Simulation summary

crystal  symmetry  system  theory  remark  result  lab value
cubic NiFe  Pm-3m  -  MACE-MPA-0 (machine-learned potential)  -  energy of formation 0.06 eV/atom  -
GeSi3C6  R3m  at 2 GPa  GFN1-xTB (tight binding)  -  volume 10.5 Å³/atom  -
Zn4SSeTe2  P-42m  -  DFT (r2SCAN)  without LO-TO splitting  top optical phonon 267 cm-1  -
monoclinic Ga2AlPAs2  Cm  -  DFT (r2SCAN)  -  volume 21.9 Å³/atom  -
monoclinic Co3Ni2Si10  C2/m  (001)-plane biaxial strain: -2.4%  MACE-MPA-0 (machine-learned potential)  -  volume 12.8 Å³/atom  -
tetragonal lithium zinc phosphate (LiZnPO4)  I-4  uniaxial [001] strain of +1%  PET-OMat-S (machine-learned potential)  -  volume 12.3 Å³/atom  unstrained LiZnPO4 (Cc): volume = 12.02 Å³/atom (diffraction)
orthorhombic TiMo  Cmmm  -  DFT-PBE  -  lattice constant a 3.174 Å; lattice constant b 4.667 Å; lattice constant c 4.304 Å; density 7.489 g/cm³; mean distance to the nearest neighbour 2.674 Å; shortest distance from Mo to another atom 2.674 Å  -
monoclinic ordered In0.5Ga0.25Al0.25Sb  Pm  (100)-plane biaxial strain: -0.8%  HSE06@PBE  -  calculated smallest direct gap 0.779 eV  -